Simulation summary

crystal & space group & system & functional & remark & result & experiment \\
\hline
S$_{3}$SeTe$_{2}$Zn$_{6}$ & Pmm2, orthorhombic & - & Stillinger-Weber (force field) & - & Voigt–Reuss–Hill shear modulus 31.09 GPa; VRH Young's modulus 83.44 GPa; ν (Hill average) 0.342; longitudinal wave speed c$_{L}$ in a polycrystal 5.150 km/s; transverse sound velocity v$_{t}$ of the polycrystalline aggregate 2.523 km/s; Debye temperature derived from elastic moduli 295.3 K & - \\
S$_{2}$Se$_{2}$SnZr & P$\bar{3}$m1, trigonal & - & PET-OMat-S+D3(BJ) (machine-learned potential) & - & E$_{f}$ -0.94 eV/atom & - \\
δ-H$_{2}$Ti & Fm$\bar{3}$m, cubic & P = 1.5 GPa & BLYP & - & volume 7.4 A^3/atom & H2Ti (Fm-3m) at ambient pressure: volume = 7.42 Å³/atom (diffraction) \\
Al$_{2}$O$_{3}$ & R$\bar{3}$, rhombohedral & +4.5% [1$\bar{1}$00]/[0001] shear strain & DFT-PBEsol & - & E$_{strained}$ − E$_{unstrained}$ 5.460 meV per atom; shear stress τ 4.249 GPa & - \\
AsIn$_{2}$Mg$_{4}$Sb & P4/mmm, tetragonal & - & DFT-PBEsol & - & density 4.962 g/cm3; mean nearest-neighbor separation 3.052 Å; cell parameter a 4.636 Å; length of lattice vector c 8.153 Å; average Mg-site bond length (13 nearest neighbors) 3.206 Å & - \\
SeTeW & P$\bar{6}$m2, hexagonal & (0001)-plane biaxial strain: -0.75% & r2SCANh & - & computed band gap 1.25 eV & - \\
cubic ReO3 & Pm-3m & +1% biaxial strain in the (110) plane & DFT-PBEsol & - & frequency of the lowest Γ-point optical mode (negative values denote imaginary frequencies) 344.4 cm^-1 & - \\
Li$_{7}$O$_{6}$Ta & R3, rhombohedral & - & DFT-PBEsol & - & computed band gap 4.47 eV & - \\
O$_{6}$RuSnSr$_{2}$ & C2/m, monoclinic & +4.5% [010]/[001] shear strain & DFT-PBEsol & - & density of electronic states g(E) within roughly 0.2 eV on either side of the Fermi level 0.494 states/eV per atom; spin polarization near the Fermi level -99.53 %; highest spin moment of any atom 1.375 Bohr magnetons; E$_{strained}$ − E$_{unstrained}$ 3.976 meV per atom; shear stress τ 2.325 GPa & - \\
BrNZr & Pmmn, orthorhombic & - & PBE+D3(BJ) & - & frequency of the lowest Γ-point optical mode (negative values denote imaginary frequencies) 53.94 cm^-1; mean electronic dielectric constant ε$_{∞}$ 5.796; directionally averaged long-wavelength refractive index 2.408 & - \\
spinel MgGa2O4 & Fd-3m & -3% biaxial strain in the (001) plane & DFT-PBEsol & - & ε(0) 9.9 & unstrained MgGa2O4 (spinel, Fd-3m): static permittivity = 9.3 (maximum value among ceramics) \\
Ag$_{2}$CuMn$_{9}$O$_{16}$ & C222, orthorhombic & - & PBE+U & - & volume 11.8 A^3/atom & - \\
NbO$_{8}$Sc$_{2}$Ta & I$\bar{4}$, tetragonal & - & DFT-r2SCAN & - & volume 10.9 A^3/atom & - \\
GaSe & - & ultrathin sheet, uniaxial strain ε$_{xx}$ = +0.5%, x ∥ shortest lattice vector & HSE06@PBE & - & computed band gap 2.54 eV & - \\
La3FeAl2O9 & P4/mmm & -3.6% biaxial strain in the (001) plane & DFT-PBEsol & - & lattice strain perpendicular to the (001) planes 2.804 % & - \\
beta-GaN & - & [001] axis strained uniaxially by +2.4% & DFT-HSE06 & - & computed band gap 2.68 eV & unstrained GaN (zincblende, F-43m): band gap = 3.3 eV (extrapolated to 0 K) \\
In3GaO6 & R3 & -3% biaxial strain in the (0001) plane & DFT (LDA) & - & computed band gap 1.24 eV & - \\
Cd2Hg2S3Se & P3m1 & -1% biaxial strain in the (10-10) plane & DFT (LDA) & - & volume 25.1 A^3/atom & - \\
PtRh$_{2}$ & R32, rhombohedral & - & MACE-MPA-0 (machine-learned potential) & - & volume 14.6 A^3/atom & - \\
Ge$_{3}$N$_{4}$ & I$\bar{4}$3d, cubic & (110)-plane biaxial strain: -2.25% & rev-vdW-DF2 & - & computed E$_{g}$ (direct) 1.882 eV & - \\
CdMg$_{2}$O$_{4}$Zn & C2/m, monoclinic & - & MACE-MPA-0 (machine-learned potential) & - & E$_{f}$ -2.02 eV/atom & - \\
zinc-blende FeO & F-43m & - & DFT-PBE & not the ground state & volume 12.2 A^3/atom & FeO (R-3m): volume = 10.07 Å³/atom (8 K, diffraction) \\
HfO$_{8}$TiZr$_{2}$ & Cm, monoclinic & (010)-plane biaxial strain: -0.75% & DFT-PBEsol & - & volume 13.3 A^3/atom & - \\
Ba2BiSbO6 & Fm-3m & - & DFT-PBE & - & density 7.139 g/cm3; mean nearest-neighbor separation 2.260 Å; cell parameter a 8.674 Å; average Bi-site bond length (6 nearest neighbors) 2.316 Å & a = 8.579 Å (diffraction) \\
ordered Ge$_{0.5}$Si$_{0.5}$O$_{2}$ & Ima2, orthorhombic & constrained to the SnSiO$_{4}$ lattice & SCAN & - & computed E$_{g}$ (direct) 3.433 eV & - \\
LiPS$_{4}$Zn & I$\bar{4}$, tetragonal & (001)-plane biaxial strain: -4.5%, cell clamped out of plane & DFT-r2SCAN & - & computed E$_{g}$ (direct) 3.215 eV & - \\
In4AlPAs4 & Cm & -3% biaxial strain in the (010) plane, other dimensions held & DFT-r2SCAN & - & CBM effective mass 0.07 m₀ & - \\
Hf$_{4}$SiZn & I422, tetragonal & [110] axis strained uniaxially by -1% & PET-OMAD-S (machine-learned potential) & - & E$_{strained}$ − E$_{unstrained}$ 0.747 meV per atom; uniaxial stress (tension positive) -1.340 GPa & - \\
Pt$_{2}$Si$_{4}$TaTi & P2/m, monoclinic & - & DFT-PBE & - & average Pt-site bond length (6 nearest neighbors) 2.540 Å & - \\
ordered AlSe$_{0.5}$S$_{0.5}$ & - & ultrathin sheet, biaxial in-plane strain ε = -1% & MACE-MPA-0 (machine-learned potential) & without LO-TO splitting & ω$_{max}$(Γ) 428 cm^-1 & - \\
Co$_{3}$Ge$_{2}$SiTi$_{3}$ & P$\bar{6}$2m, hexagonal & (0001)-plane biaxial strain: +0.5% & DFT-PBE & - & lattice strain perpendicular to the (0001) planes -0.604 % & - \\
BaNiS$_{2}$ & P4/nmm, tetragonal & [001] axis strained uniaxially by +1% & WC & - & volume 21.0 A^3/atom & unstrained BaNiS2 (P4/nmm): volume = 21.82 Å³/atom (diffraction) \\